Simulation summary

We ran r²SCAN on an As atom occupying a Si lattice site in Ta2Si (ditantalum silicide) in I4/mcm, No. 140 (6.25% As doping) and found that its unit-cell parameter a is 6.165 Å, its lattice parameter c is 5.068 Å, its ⟨d_NN⟩ (dopant site, 10-fold coordination) is 2.641 Å and its ΔV_atom/V_atom is 0.267 %.
When Al2PAs in R-3m is calculated with GGA-PBE, the unit-cell parameter a is 3.637 Å and the lattice parameter c is 18.27 Å.
When CoNiCu in I4mm, No. 107 is calculated with GGA-PBEsol, the unit-cell parameter a is 2.465 Å and the lattice parameter c is 10.56 Å.
When a P atom occupying a N lattice site (next to 2 Nb and 4 Ta) in TaNbN2 in Pmm2, No. 25 (1/16 substitution) is calculated with DFT-LDA, the unit-cell parameter a is 2.878 Å, the unit cell dimension b is 2.947 Å, the lattice parameter c is 5.105 Å, the ⟨d_NN⟩ (dopant site, 6-fold coordination) is 2.333 Å and the ΔV_atom/V_atom is 3.037 %.
When an Al atom occupying a Si lattice site (next to 2 Co and 2 Ni) in Co3Ni2Si10 in C2/m, No. 12 (10% Al doping) is calculated with GGA-PBE, the unit-cell parameter a is 12.68 Å, the unit cell dimension b is 3.819 Å, the lattice parameter c is 9.352 Å, the ⟨d_NN⟩ (dopant site, 4-fold coordination) is 2.394 Å and the ΔV_atom/V_atom is 1.464 %.
We ran GGA-PBE on a (110) film of Na2Se (about 10 Å thick) and found that its unit-cell parameter a is 4.835 Å, its unit cell dimension b is 6.837 Å, its average nearest-neighbor distance ⟨d_NN⟩ is 2.894 Å and its height difference Δz between the highest and lowest atoms is 7.103 Å.
When MoGaAs in I4mm, No. 107 is calculated with GGA-PBEsol, the unit-cell parameter a is 3.281 Å and the lattice parameter c is 8.346 Å.
We ran rev-vdW-DF2 on an Al atom occupying a Nb lattice site in NbWTe4 in P-6m2, No. 187 (1/4 substitution) and found that its unit-cell parameter a is 3.595 Å, its lattice parameter c is 14.13 Å, its ⟨d_NN⟩ (dopant site, 6-fold coordination) is 2.851 Å and its ΔV_atom/V_atom is 1.336 %.
When TaNbAsP in Pc, No. 7 is calculated with r²SCAN, the unit-cell parameter a is 4.803 Å, the unit cell dimension b is 4.797 Å, the lattice parameter c is 6.258 Å, the calculated density is 9.467 g/cm3, the average nearest-neighbor distance ⟨d_NN⟩ is 2.557 Å and the lattice angle β of the conventional cell is 112.5 degrees.
When a Sb atom occupying a Ge lattice site in GeSi9 in R3m, No. 160 (1/4 substitution) is calculated with GGA-PBEsol, the unit-cell parameter a is 3.875 Å, the ⟨d_NN⟩ (dopant site, 4-fold coordination) is 2.561 Å and the ΔV_atom/V_atom is 0.878 %.
We ran r²SCAN on a Cu atom occupying a Zn lattice site in Mg2ZnO3 in P-3m1, No. 164 (1/9 substitution) and found that its unit-cell parameter a is 2.991 Å, its lattice parameter c is 7.302 Å, its ⟨d_NN⟩ (dopant site, 6-fold coordination) is 2.134 Å and its ΔV_atom/V_atom is -0.104 %.
When a Cu atom occupying an Al lattice site in Al3Zn in Pm-3m, No. 221 (1/24 substitution) is calculated with GGA-PBE, the unit-cell parameter a is 4.008 Å, the ⟨d_NN⟩ (dopant site, 12-fold coordination) is 2.792 Å and the ΔV_atom/V_atom is -1.221 %.
We ran r2SCAN+D3(BJ) on Br substituting for Cl in CaCl2 in R-3m (1 in 32) and found that its unit-cell parameter a is 4.111 Å, its lattice parameter c is 16.91 Å, its ⟨d_NN⟩ (dopant site, 3-fold coordination) is 2.882 Å and its ΔV_atom/V_atom is 0.621 %.
When Cu2ZnSnS4 in I-42m is calculated with GGA-PBEsol, the unit-cell parameter a is 5.383 Å and the lattice parameter c is 10.77 Å. In the lab, it shows a = 5.434, c = 10.856 Å (single crystal, single-crystal diffraction).
We ran GGA-PBEsol on a nanosheet of WMoO4 and found that its unit-cell parameter a is 2.802 Å, its unit cell dimension b is 4.854 Å, its average nearest-neighbor distance ⟨d_NN⟩ is 2.019 Å, its height difference Δz between the highest and lowest atoms is 2.446 Å and its average distance from O to its 3 nearest neighbors is 2.028 Å.
We ran GGA-PBE on SnSi3C2Ge2 in P3m1, No. 156 and found that its unit-cell parameter a is 3.644 Å and its lattice parameter c is 12.11 Å.
We ran GGA-PBE on F substituting for O (site 2 of 2) in Na2LiRh3O6 in C2/m (1 in 18) and found that its unit-cell parameter a is 5.441 Å, its unit cell dimension b is 9.378 Å, its lattice parameter c is 5.430 Å, its ⟨d_NN⟩ (dopant site, 6-fold coordination) is 2.313 Å and its ΔV_atom/V_atom is 1.469 %.
We ran r²SCAN on CdSbS2Br in C2/m and found that its unit-cell parameter a is 13.07 Å, its unit cell dimension b is 3.942 Å, its lattice parameter c is 9.818 Å and its lattice angle β of the conventional cell is 91.62 degrees. Measurements on it find a = 12.938 Å (293.15 K, X-ray diffraction, on the paper's own axes).
When SnGeSi2O8 in Pm is calculated with GGA-PBEsol, the unit-cell parameter a is 4.362 Å, the unit cell dimension b is 2.870 Å and the lattice parameter c is 8.894 Å.
When an I atom occupying a S lattice site in 3R-tantalum carbosulfide (1/14 substitution) is calculated with PBE+D3(BJ), the unit-cell parameter a is 3.272 Å, the lattice parameter c is 25.80 Å, the ⟨d_NN⟩ (dopant site, 3-fold coordination) is 2.848 Å and the ΔV_atom/V_atom is 3.459 %.
We ran GGA-PBEsol on a Fe atom occupying a Co lattice site in Li2CoCl4 in Cmmm, No. 65 (1/4 substitution) and found that its unit-cell parameter a is 7.178 Å, its unit cell dimension b is 10.18 Å, its lattice parameter c is 3.468 Å and its ⟨d_NN⟩ (dopant site, 6-fold coordination) is 2.417 Å.
We ran GGA-PBE on Ga3Li in R-3m (under -1.6% of biaxial strain in the (111) plane) and found that its unit-cell parameter a is 5.681 Å and its lattice parameter c is 7.191 Å.
We ran GGA-PBEsol on B2 CoFe and found that its unit-cell parameter a is 2.799 Å. Measurements on it find a = 2.855 Å (CsCl type (B2)).
We ran r²SCAN on SrAu5 in P6/mmm, No. 191 and found that its unit-cell parameter a is 5.645 Å and its lattice parameter c is 4.641 Å. Measurements on it find a = 5.627, c = 4.616 Å (diffraction).